Within rev-vdW-DF2, arsenolite (arsenic trioxide) (Fd-3m) (remark: doubtful: two programs disagree under rev-vdW-DF2) is found to have a volume of 16.3 Å³ per atom. When As2O3 (Fd-3m) is measured, the volume is 16.98 Å³/atom (diffraction). InGa2As2Sb (P3m1) was studied in PET-OMat-S (machine-learned potential), where its volume equals 27.9 Å³ per atom. Ti2N2O (Cmc21) was studied in DFT (PBEsol), where its volume equals 16.3 Å³ per atom. Ni3AuO4 (P4_2mc) was studied in PBE+U, where its volume equals 11.5 Å³ per atom. ilmenite-type ZnSnO3 (R-3) was studied in DFT (PBEsol), where its volume equals 11.4 Å³ per atom. tetragonal zirconium trialuminide was studied in DFT-LDA, where its volume equals 16.5 Å³ per atom. In experiments on it, the volume is 17.28 Å³/atom (diffraction). Within WC, PdCuSn2 (Pnnm) is found to have a volume of 19.3 Å³ per atom. Sn2Si3CGe4 (Imm2) (-1% biaxial strain in the (001) plane) was studied in GFN1-xTB (tight binding), where its volume equals 21.5 Å³ per atom. MnZn5O6 (P3m1) was studied in DFT (PBE), where its volume equals 12.6 Å³ per atom. ZrO2 (P42/nmc) was studied in r2SCAN meta-GGA, where its volume equals 11.3 Å³ per atom. Experiment gives it a volume of 11.16 Å³/atom (diffraction). LiLaGeP2 (Pmmm) was studied in DFT (PBEsol), where its volume equals 18.8 Å³ per atom. Within LAK, In3PAs2 (P3m1) is found to have a volume of 28.9 Å³ per atom. ZrV3N4 (R-3m) (at 2 gigapascals) was studied in DFT (PBE), where its volume equals 9.5 Å³ per atom. B82 Ni2In (at 3 gigapascals) was studied in PET-OMat-S (machine-learned potential), where its volume equals 13.7 Å³ per atom. Experiment gives Ni2In (P63/mmc) at ambient pressure a volume of 12.97 Å³/atom (diffraction). SiGe (Cm) was studied in GFN1-xTB (tight binding), where its volume equals 23.2 Å³ per atom. lead metastannate (R3c) was studied in DFT (PBE), where its volume equals 14.6 Å³ per atom. Experiment gives PbSnO3 (Fd-3m) a volume of 15.39 Å³/atom (diffraction). Within DFT (PBE), Rh (P63/mmc) is found to have a volume of 14.1 Å³ per atom. Experimentally, Rh (Fm-3m) has a volume of 13.75 Å³/atom (diffraction). Within PET-OMat-S (machine-learned potential), MgCuN (F-43m) is found to have a volume of 11.3 Å³ per atom. CrFeCoAg (F-43m) was studied in DFT-LDA (remark: doubtful), where its volume equals 12.2 Å³ per atom. W2Mo2S7Se (Pm) (-0.8% biaxial strain parallel to (001)) was studied in PBE+D3(BJ), where its volume equals 17.4 Å³ per atom. YSc2In2N5 (R3m) was studied in DFT (PBE), where its volume equals 12.8 Å³ per atom. TbMn4Ni (P-62m) was studied in DFT (PBE), where its volume equals 15.8 Å³ per atom. Within DFT (PBEsol), matlockite (PbFCl) is found to have a volume of 19.8 Å³ per atom. Measurements on PbFCl (P4/nmm) find a volume of 20.32 Å³/atom (diffraction). Within r2SCAN meta-GGA, α′-FeCo is found to have a volume of 11.4 Å³ per atom. Measurements on it find a volume of 11.66 Å³/atom (diffraction). Ti3CoAl2C (Fd-3m) was studied in DFT (PBE), where its volume equals 13.3 Å³ per atom. tetramanganese nitride (Pm-3m) was studied in AM05, where its volume equals 10.0 Å³ per atom. Experimentally, it has a volume of 11.57 Å³/atom (diffraction). Within DFT (PBE), Hf2ZrSiO8 (I-4m2) is found to have a volume of 12.3 Å³ per atom. Hf2ZrCN (R3m) (-1% biaxial strain parallel to (0001)) was studied in PET-MAD-S 1.6 (machine-learned potential), where its volume equals 14.5 Å³ per atom. Within PET-OMat-S+D3(BJ) (machine-learned potential), SrH4O3 (Pmc21) (+1.6% biaxial strain in the (100) plane) is found to have a volume of 9.5 Å³ per atom. ZrAl3-type Pd3Mg was studied in PET-OMat-S (machine-learned potential), where its volume equals 15.6 Å³ per atom. SnSi4 (R-3m) (-1.2% biaxial strain parallel to (10-10)) was studied in GFN1-xTB (tight binding), where its volume equals 23.3 Å³ per atom. AlIn2GaO6 (R3) was studied in MACE-MPA-0 (machine-learned potential), where its volume equals 11.0 Å³ per atom.